Computed values

| Compound | Symmetry | Case | Functional | Remark | Result | lab value |
|---|---|---|---|---|---|---|
| Nb3CN2 | P21 | H substituting for N (site 1 of 2), 1 in 8 | v2-sregTM | - | density of states within about 0.4 eV of the Fermi level 0.367 states/eV per atom | - |
| Al₂Fe₃Si₃ | P1̄ | Tl at the Al position (Tl_Al) (15-fold site), on 1 of 8 sublattice sites | PBEsol | - | substitution energy 2.6 eV | - |
| beryllium diphosphide | C2/c | Sb at the P position (Sb_P) (site 2 of 5), doped with 6.25% antimony | HSE06 | - | computed widest gap near the Fermi level 1.391 eV; computed gap between filled and empty levels 1.391 eV | - |
| NiTi₂ | Fd3̄m | Mn at the Ti position (Mn_Ti) (6-fold site), on 1 of 16 sublattice sites | PBEsol | - | lattice constant a 11.07 Å; mean distance from the doped site to its 6 nearest neighbours 2.382 Å; change in volume per atom -2.043 % | - |
| RuRh2Pt | I4/mmm | (100) surface, 7.6 Å film | PBEsol | - | work function 5.3 eV | - |
| InTi₅(101̄0) surface | P6̄2m | 17.5 Å thick | rev-vdW-DF2 | doubtful: it includes the strain energy of another functional's geometry | surface energy 2.3 J/m² | - |
| CuSbSe | P2₁3 | As at the Sb position (As_Sb), on 1 of 8 sublattice sites | PET-OMat-S (machine-learned potential) | - | substitution energy 0.2 eV | - |
| RuNb₂B₂ | P4/mnc | - | r²SCAN+SOC | - | density of states within about 0.4 eV of the Fermi level 0.527 states/eV per atom | - |
| WNb₃ | R3̄m | neutral vacant Nb site (Va_Nb), in the niobium-rich limit, using a cell of 32 atoms | r2SCAN | - | defect formation energy 3.1 eV | - |
| AgNiPt₂(112̄0) surface | R3̄m | 6.8 Å thick | HSE06 | - | density of states within about 0.2 eV of the Fermi level 0.352 states/eV per atom; spin polarisation near the Fermi level -4.32 %; largest spin moment on one atom 1.471 μB | - |
| SnPb₂S₂Se | P3̄m1 | - | SevenNet-l3i5 (machine-learned potential) | - | bulk modulus 51 GPa | - |
| Al₂InP₃ | R3 | Pb at the Al position (Pb_Al) (site 1 of 2), on 1 of 16 sublattice sites | r²SCAN+rVV10 | doubtful: it includes the strain energy of another functional's geometry | substitution energy 2.8 eV | - |
| Al₁₂CoFe | Amm2 | neutral vacant Al site (Va_Al) (next to 10 Al and 1 Co), 28-atom supercell | r2SCAN | - | density of states within about 0.4 eV of the Fermi level 0.312 states/eV per atom | - |
| Fe₄VSc | F4̄3m | neutral C interstitial (Cᵢ), 24-atom supercell, referenced to the pure elements | PBEsol | doubtful | defect formation energy 0.1 eV | - |
| MgAs₂O₆(112̄0) surface | P3̄1m | 4.8 Å thick | r2SCAN | - | ionization potential 8.1 eV | - |
| Al₃Pt₂Sr₂ | C2/m | - | PBEsol | - | density of states within about 0.4 eV of the Fermi level 0.433 states/eV per atom; shear modulus (Hill average) 40.38 GPa; Young's modulus (Hill average) 102.6 GPa; Poisson's ratio (Hill average) 0.270; longitudinal speed of sound in a polycrystal 4.261 km/s; transverse speed of sound in a polycrystal 2.391 km/s | - |
| PtNi2Al3 | P4/mmm | Cd substituting for Al (14-fold site), 1 in 12 | OFR2 | doubtful: it includes the strain energy of another functional's geometry | substitution energy 1.6 eV | - |
| Al₂ZnW(100) surface | I4̄m2 | 3.7 Å thick | HSE06 | - | computed band gap 0.0 eV | - |
| Pd₃Mo | I4/mmm | - | SevenNet-0 (machine-learned potential) | - | energy of formation -0.1 eV per atom | - |
| Al₄ScY | F4̄3m | - | r2SCAN | - | lattice constant a 7.714 Å | - |
| D019 Ir₃W | P6₃/mmc | Ag at the W position (Ag_W), on 1 of 6 sublattice sites | PBEsol | - | density of states within about 0.4 eV of the Fermi level 0.574 states/eV per atom | - |
| AuSn | Pm3̄m | - | PBEsol | - | energy of formation -0.1 eV per atom | AuSn (P63/mmc): formation enthalpy = -30.5 kJ/mol (at 273 K, by metal solution calorimetry) |
| β-cristobalite SiO2 | I-42d | Bi substituting for Si, 12.5% Bi | WC | - | computed widest gap near the Fermi level 3.955 eV; computed gap between filled and empty levels 0.412 eV | undoped SiO2 (phase not stated): band gap = 9.0 eV (300 K) |
| rhombohedral barium titanate | - | - | HSE06 | - | computed widest gap near the Fermi level 3.961 eV; computed gap between filled and empty levels 3.961 eV | BaTiO3 (tetragonal, P4mm): band gap = 3.2 eV |
| Zn7Se2Te5 | Cm | - | HSE06 | - | computed widest gap near the Fermi level 1.495 eV; computed gap between filled and empty levels 1.495 eV | - |
| Zr4NbPd3 | P4/mmm | (110) surface, 7.2 Å film | PBEsol | - | work function 4.1 eV | - |
| AgRbS₃ | - | slab cut parallel to the (001) plane, with a thickness of about 10 Å, orientation given in the ordered crystal's own axes | LDA | - | electron affinity 3.4 eV | - |
| Sn₃HfSSe₇ | P3m1 | Sb at the Se position (Sb_Se) (site 4 of 7), on 1 of 21 sublattice sites | r²SCAN+D3(BJ) | - | lattice constant a 3.784 Å; lattice constant c 24.95 Å; mean distance from the doped site to its 3 nearest neighbours 2.912 Å; change in volume per atom 0.840 % | - |
| CdCu₂SiS₂Se₂ | Fmm2 | I at the Se position (I_Se), on 1 of 8 sublattice sites | HSE06 | - | computed widest gap near the Fermi level 1.571 eV; computed gap between filled and empty levels 0.000 eV | - |
| Ni₂YCaAs₂ | P6₃/mmc | neutral vacant Y site (Va_Y), 36-atom supercell | PBEsol | - | density of states within about 0.4 eV of the Fermi level 0.616 states/eV per atom | - |
| Mo₆C₂AsP | Amm2 | - | HISS | - | computed band gap 0.0 eV | - |
| AlTi₃O(110) surface | Cmcm | 5.8 Å thick | MS-B86bl | - | work function 3.4 eV | - |